First-principles data

At the r2SCAN meta-GGA level, LaGa2Si2 (space group P-3m1) shows a mean atomic volume of 21.9 Å³/atom.

At the r2SCAN meta-GGA level, TiRh4 (space group I4/m) shows a mean atomic volume of 14.0 Å³/atom.

At the r²SCAN+rVV10 level, Sr(OH)Cl·4H2O (space group P-1) shows a mean atomic volume of 9.7 Å³/atom.

As measured, TmAu (Pm-3m) has a volume of 21.73 Å³/atom (diffraction). According to r2SCAN meta-GGA, TmAu (space group Cmcm) has a mean atomic volume of 22.5 Å³/atom.

According to r2SCAN meta-GGA, CsNp(PO4)2 (space group P-3) has a mean atomic volume of 17.6 Å³/atom.

According to r2SCAN meta-GGA, WTeO6 (space group P2_1/c) has a mean atomic volume of 12.3 Å³/atom.

Measurements on KVO(PO4) (Pna21) find a volume of 13.35 Å³/atom (diffraction). According to r²SCAN+U, KTP-type KVO(PO4) has a mean atomic volume of 13.3 Å³/atom.

At the r2SCAN meta-GGA level, KNaZnH4 (space group P2_1/m) shows a mean atomic volume of 14.3 Å³/atom.

At the r2SCAN meta-GGA level, Pd2Au3Zn4 (space group C2/m) shows a mean atomic volume of 15.1 Å³/atom.

At the r2SCAN meta-GGA level, AcHS (space group P6_3/mmc) shows a mean atomic volume of 20.3 Å³/atom.

At the r2SCAN meta-GGA level, Hf6Zn5In (space group Immm) shows a mean atomic volume of 18.3 Å³/atom.

According to r²SCAN+rVV10, Cu2AlBr8 (space group P-1) has a mean atomic volume of 26.3 Å³/atom.

According to r2SCAN meta-GGA, Ca2Pd3Ga9 (space group C2/c) has a mean atomic volume of 17.1 Å³/atom.

According to r2SCAN meta-GGA, ZrCo3P2 (space group C2/m) has a mean atomic volume of 12.2 Å³/atom.

According to r2SCAN meta-GGA, Cu2Ag (space group I4/mmm) has a mean atomic volume of 13.4 Å³/atom.

According to r²SCAN+rVV10, CsCu2TaS4 (space group Ama2) has a mean atomic volume of 24.7 Å³/atom.

According to r2SCAN meta-GGA, SrYAgSeS2 (space group Cmcm) has a mean atomic volume of 24.4 Å³/atom.

According to r2SCAN meta-GGA, Ta6NbRu (space group I4/mmm) has a mean atomic volume of 17.3 Å³/atom.

At the r2SCAN meta-GGA level, CaBi2NbO8 (space group Cmmm) shows a mean atomic volume of 13.8 Å³/atom.

At the r²SCAN+rVV10 level, Cs2TiTe3 (space group Cmcm) shows a mean atomic volume of 41.6 Å³/atom.

According to r²SCAN+rVV10, La4PdPTe2 (space group P2/m) has a mean atomic volume of 30.7 Å³/atom.

According to r2SCAN meta-GGA, ScCo4Ga8 (space group I4/mmm) has a mean atomic volume of 13.7 Å³/atom.

According to r2SCAN meta-GGA, Mg6Ni2Sn (space group Immm) has a mean atomic volume of 19.1 Å³/atom.

At the r²SCAN+rVV10 level, La3PoI7 (space group P3m1) shows a mean atomic volume of 46.3 Å³/atom.